Computed values

Crystal  Space group  Case  lab value  Functional  Remark  Result
TiAu$_4$S$_4$  No. 121  -  -  PBE  -  length of lattice vector a 5.910 Å; c lattice constant 11.46 Å; mass density 7.996 g cm⁻³; mean distance to the closest neighbouring atom 2.438 Å
anhydrite (CaSO4)  Cmcm  -  a = 6.992, b = 6.24, c = 6.999 Å (diffraction, on the paper's own axes), density = 2.98 g/cm³ (anhydrite, specific gravity)  r2SCAN  -  length of lattice vector a 6.998 Å; unit-cell parameter b 6.209 Å; c lattice constant 7.009 Å; mass density 2.969 g cm⁻³; mean distance to the closest neighbouring atom 1.621 Å
HgZnSe2  P3m1  +1% biaxial strain in the (0001) plane  -  r2SCAN  -  length of lattice vector a 4.211 Å; c lattice constant 34.37 Å; mass density 6.667 g cm⁻³; mean distance to the closest neighbouring atom 2.536 Å; shortest bond length from Se to its first coordination sphere 2.443 Å; distance from Se to its farthest first-shell neighbor 2.656 Å
Ni$_4$FeMnO$_8$  No. 216  -  -  PBE+U  -  length of lattice vector a 8.382 Å
GaAlSb2  P-4m2  at 1 GPa  -  PBE  -  length of lattice vector a 4.375 Å; c lattice constant 6.173 Å; mass density 4.782 g cm⁻³; mean distance to the closest neighbouring atom 2.676 Å; shortest bond length from Ga to its first coordination sphere 2.676 Å; distance from Ga to its farthest first-shell neighbor 2.676 Å
SnMgCSe  No. 160  -  -  PBEsol  -  length of lattice vector a 3.846 Å; c lattice constant 20.23 Å; mass density 4.499 g cm⁻³; mean distance to the closest neighbouring atom 2.249 Å
MoZrS$_4$  No. 187  -  -  rev-vdW-DF2  -  length of lattice vector a 3.357 Å; c lattice constant 12.28 Å; mass density 4.372 g cm⁻³; mean distance to the closest neighbouring atom 2.495 Å
MnK$_2$S$_2$  No. 72  uniaxially strained by +0.8% along [100]  MnK2S2 (Ibam): a = 6.932, b = 12.636, c = 6.179 Å (diffraction, on the paper's own axes)  PBEsol  -  length of lattice vector a 6.841 Å; unit-cell parameter b 12.47 Å; c lattice constant 6.161 Å; mass density 2.493 g cm⁻³; mean distance to the closest neighbouring atom 2.697 Å; shortest bond length from S to its first coordination sphere 2.406 Å
Ga$_3$In$_2$PSb$_4$  No. 160  under biaxial strain of -1% in the (10-10) plane  -  PBE  -  length of lattice vector a 4.436 Å; c lattice constant 53.81 Å; mass density 5.244 g cm⁻³; mean distance to the closest neighbouring atom 2.630 Å; shortest bond length from P to its first coordination sphere 2.379 Å; distance from P to its farthest first-shell neighbor 2.646 Å
AlIn$_2$YO$_6$  No. 146  uniaxially strained by +1.6% along [0001]  -  r2SCAN  -  length of lattice vector a 5.367 Å; c lattice constant 14.61 Å; mass density 6.036 g cm⁻³; mean distance to the closest neighbouring atom 2.012 Å; shortest bond length from In to its first coordination sphere 2.112 Å; distance from In to its farthest first-shell neighbor 2.311 Å
NbN  No. 186  -  NbN (hexagonal): density = 8.4 g/cm³  PBE  -  length of lattice vector a 3.189 Å; c lattice constant 6.013 Å; mass density 6.705 g cm⁻³; mean distance to the closest neighbouring atom 1.984 Å
SnSSe  No. 8  under biaxial strain of +2% in the (001) plane  -  r2SCAN+D3(BJ)  -  length of lattice vector a 14.07 Å; unit-cell parameter b 3.820 Å; c lattice constant 8.828 Å; mass density 5.018 g cm⁻³; mean distance to the closest neighbouring atom 2.614 Å; shortest bond length from S to its first coordination sphere 2.563 Å
AcN  No. 186  under biaxial strain of +1.5% in the (0001) plane  -  r2SCAN  -  length of lattice vector a 4.351 Å; c lattice constant 6.106 Å; mass density 7.998 g cm⁻³; mean distance to the closest neighbouring atom 2.552 Å; shortest bond length from N to its first coordination sphere 2.552 Å; distance from N to its farthest first-shell neighbor 2.561 Å
KCsH$_2$F$_4$  No. 97  under biaxial strain of +0.8% in the (001) plane  -  PBEsol  -  length of lattice vector a 5.973 Å; c lattice constant 7.281 Å; mass density 3.197 g cm⁻³; mean distance to the closest neighbouring atom 1.599 Å; shortest bond length from Cs to its first coordination sphere 2.949 Å; distance from Cs to its farthest first-shell neighbor 2.949 Å
FeLiN  No. 186  uniaxially strained by -0.75% along [0001]  -  PBEsol  -  length of lattice vector a 2.936 Å; c lattice constant 8.353 Å; mass density 4.090 g cm⁻³; mean distance to the closest neighbouring atom 1.915 Å; shortest bond length from Fe to its first coordination sphere 1.760 Å; distance from Fe to its farthest first-shell neighbor 1.760 Å
Hg$_3$CdMgTe$_5$  No. 44  -  -  PBEsol  -  length of lattice vector a 4.612 Å; unit-cell parameter b 4.612 Å; c lattice constant 32.17 Å; mass density 6.682 g cm⁻³; mean distance to the closest neighbouring atom 2.806 Å
Ba6In2NF  Fm-3m  -  -  PBEsol  -  length of lattice vector a 11.00 Å; mass density 5.423 g cm⁻³; mean distance to the closest neighbouring atom 2.926 Å; shortest bond length from Ba to its first coordination sphere 2.664 Å; distance from Ba to its farthest first-shell neighbor 2.836 Å
Pb2SnTiO6  P21/c  +3% biaxial strain in the (001) plane  -  PBEsol  -  length of lattice vector a 8.285 Å; unit-cell parameter b 5.801 Å; c lattice constant 5.477 Å; mass density 8.542 g cm⁻³; mean distance to the closest neighbouring atom 2.131 Å; shortest bond length from Pb to its first coordination sphere 2.587 Å
Cu$_2$MnS$_3$O$_9$  No. 2  -  -  PBE+U  -  length of lattice vector a 4.827 Å; unit-cell parameter b 9.342 Å; c lattice constant 11.20 Å
Ba2Si3Ge  C2  -  -  PBEsol  -  length of lattice vector a 6.558 Å; unit-cell parameter b 14.22 Å; c lattice constant 4.567 Å; mass density 4.688 g cm⁻³; mean distance to the closest neighbouring atom 2.683 Å
K₅RbS₆  Amm2  (100) in-plane biaxial strain of -4.5%  -  PBE  -  length of lattice vector a 6.258 Å; unit-cell parameter b 14.31 Å; c lattice constant 8.221 Å; mass density 2.135 g cm⁻³; mean distance to the closest neighbouring atom 2.648 Å; shortest bond length from K to its first coordination sphere 3.084 Å
Al$_2$YN$_3$  No. 36  uniaxially strained by -1% along [010]  -  PBEsol  -  length of lattice vector a 10.16 Å; unit-cell parameter b 5.690 Å; c lattice constant 5.120 Å; mass density 4.147 g cm⁻³; mean distance to the closest neighbouring atom 1.945 Å; shortest bond length from Y to its first coordination sphere 2.247 Å
CuCo$_7$Ta$_4$  No. 12  under biaxial strain of -0.5% in the (100) plane  -  PBEsol  -  length of lattice vector a 8.146 Å; unit-cell parameter b 4.717 Å; c lattice constant 8.161 Å; mass density 13.49 g cm⁻³; mean distance to the closest neighbouring atom 2.475 Å; shortest bond length from Cu to its first coordination sphere 2.353 Å
HfZr3CN3  R3m  +1% uniaxial strain along [1-100]  -  r2SCAN  -  length of lattice vector a 3.276 Å; c lattice constant 31.85 Å; mass density 8.573 g cm⁻³; mean distance to the closest neighbouring atom 2.277 Å; shortest bond length from C to its first coordination sphere 2.292 Å; distance from C to its farthest first-shell neighbor 2.311 Å
Zr$_4$HfN$_5$  No. 166  -  -  PBE  -  length of lattice vector a 3.237 Å; c lattice constant 39.81 Å; mass density 8.457 g cm⁻³; mean distance to the closest neighbouring atom 2.281 Å; shortest bond length from Hf to its first coordination sphere 2.258 Å; distance from Hf to its farthest first-shell neighbor 2.258 Å
Mn$_4$Na$_3$Ge$_4$  No. 217  -  -  PBE  -  length of lattice vector a 7.576 Å
ZrSiC$_2$  No. 186  uniaxially strained by -1.5% along [0001]  -  r2SCAN  -  length of lattice vector a 3.320 Å; c lattice constant 11.08 Å; mass density 4.500 g cm⁻³; mean distance to the closest neighbouring atom 1.965 Å; shortest bond length from C to its first coordination sphere 1.875 Å; distance from C to its farthest first-shell neighbor 2.113 Å
Fe$_2$BiTiO$_6$  No. 146  -  -  PBEsol  not the ground state  length of lattice vector a 5.295 Å; c lattice constant 14.19 Å; mass density 6.717 g cm⁻³; mean distance to the closest neighbouring atom 1.979 Å; shortest bond length from Fe to its first coordination sphere 1.947 Å; distance from Fe to its farthest first-shell neighbor 2.184 Å
1T-PdTe$_2$  -  under biaxial strain of +1.6% in the (0001) plane  unstrained PdTe2 (CdI2 type, P-3m1): density = 8.29 g/cm³ (polycrystal); unstrained PdTe2 (trigonal 1T (CdI2 type), P-3m1): a = 4.037 Å (single crystal, X-ray diffraction)  PBEsol  -  length of lattice vector a 4.105 Å; c lattice constant 4.973 Å; mass density 8.276 g cm⁻³; mean distance to the closest neighbouring atom 2.712 Å; shortest bond length from Te to its first coordination sphere 2.712 Å; distance from Te to its farthest first-shell neighbor 2.712 Å
Fe$_6$EuGe$_4$Si$_2$  No. 63  -  -  PBE+U  -  length of lattice vector a 8.189 Å; unit-cell parameter b 17.43 Å; c lattice constant 5.036 Å
TiAu2  I4/mmm  +0.8% biaxial strain in the (001) plane  unstrained TiAu2 (C11b, I4/mmm): a = 3.419, c = 8.514 Å  PBEsol  -  length of lattice vector a 3.441 Å; c lattice constant 8.404 Å; mass density 14.75 g cm⁻³; mean distance to the closest neighbouring atom 2.788 Å; shortest bond length from Ti to its first coordination sphere 2.802 Å; distance from Ti to its farthest first-shell neighbor 2.811 Å
In2Ga2AlN5  C2221  -0.5% uniaxial strain along [010]  -  PBE  -  length of lattice vector a 4.709 Å; unit-cell parameter b 23.62 Å; c lattice constant 4.709 Å; mass density 5.910 g cm⁻³; mean distance to the closest neighbouring atom 2.006 Å; shortest bond length from N to its first coordination sphere 1.920 Å